{"formula": "MgAl₂Se₄", "sg": "I-42m", "xc": "DFT-r2SCAN", "volume [Å³/atom]": 25}
{"formula": "C49 TiSi₂", "sg": "Cmcm", "xc": "r2SCAN-L", "volume [Å³/atom]": 14, "lab value": "TiSi2 (Fddd): volume 14.14 Å³/atom (diffraction)"}
{"formula": "NbMoPd", "sg": "P4/nmm", "case": "-1% equibiaxial strain in (001)", "xc": "DFT-HSE06", "volume [Å³/atom]": 16}
{"formula": "LuNi2B2C", "sg": "I4/mmm", "case": "+0.5% uniaxial strain along [001]", "xc": "SCAN", "volume [Å³/atom]": 10}
{"formula": "MoNiSi₂", "sg": "P4/nmm", "xc": "DFT-HSE06", "volume [Å³/atom]": 13}
{"formula": "Hf₃NbC₄", "sg": "Pmmm", "xc": "DFT-PBEsol", "volume [Å³/atom]": 12}
{"formula": "ordered Sr₀.₅Ca₀.₅N₂", "sg": "C2", "case": "+1% axial strain in the [010] direction", "xc": "DFT-PBEsol", "volume [Å³/atom]": 14}
{"formula": "AgIn2AlF6", "sg": "Fm-3m", "xc": "AM05", "volume [Å³/atom]": 15}
{"formula": "hexagonal K₃Bi", "sg": "P6₃/mmc", "xc": "PET-OMAD-S (machine-learned potential)", "volume [Å³/atom]": 44, "lab value": "volume 45.17 Å³/atom (diffraction)"}
{"formula": "GdNbO4", "sg": "I41/amd", "xc": "DFT-HSE06", "volume [Å³/atom]": 15}
{"formula": "wurtzite CdS", "case": "+1% axial strain in the [0001] direction", "xc": "Stillinger-Weber (force field)", "volume [Å³/atom]": 25, "lab value": "unstrained CdS (P63mc): volume 25.12 Å³/atom (diffraction)"}
{"formula": "Ta₂O₅", "sg": "Cmmm", "case": "+0.8% equibiaxial strain in (010)", "xc": "DFT-r2SCAN", "volume [Å³/atom]": 14, "lab value": "unstrained Ta2O5 (Pmmm): volume 12.73 Å³/atom (diffraction)"}
{"formula": "ScAsSe3", "sg": "P21/m", "xc": "DFT-PBEsol", "volume [Å³/atom]": 24}
{"formula": "Sr2Au", "sg": "P-3m1", "xc": "r2SCAN-L", "volume [Å³/atom]": 42}
{"formula": "AgAlSnS4", "sg": "I-4", "xc": "MACE-MPA-0 (machine-learned potential)", "volume [Å³/atom]": 25}
{"formula": "B₇N₅Sb₂", "sg": "I-4m2", "xc": "DFT-PBEsol", "volume [Å³/atom]": 9}
{"formula": "ordered AgGe₀.₅Si₀.₅S₂", "sg": "Fmm2", "xc": "DFT-HSE06", "volume [Å³/atom]": 22}
{"formula": "Ca₂La₄CoNi₃", "sg": "Cm", "case": "-2% equibiaxial strain in (001)", "xc": "r2SCAN+SOC", "volume [Å³/atom]": 26}
{"formula": "ordered Sr₀.₅Ca₀.₅Cd", "sg": "Amm2", "xc": "DFT-r2SCAN", "volume [Å³/atom]": 33}
{"formula": "NbRu₂Ni", "sg": "P4/mmm", "xc": "MACE-MPA-0 (machine-learned potential)", "volume [Å³/atom]": 14}
{"formula": "Ga₄AlAs₃N₂", "sg": "C2", "case": "under 4 GPa pressure", "xc": "DFT-PBEsol", "volume [Å³/atom]": 16}
{"formula": "ordered Sn₀.₁Si₀.₃Ge₀.₆", "sg": "Cm", "xc": "r2SCAN+rVV10", "volume [Å³/atom]": 23}
{"formula": "W₂MoGeC₄", "sg": "P3m1", "xc": "DFT-HSE06", "volume [Å³/atom]": 12}
{"formula": "ordered AlSe₀.₅S₀.₅", "sg": "Pmn2₁", "xc": "SCAN+rVV10", "volume [Å³/atom]": 24}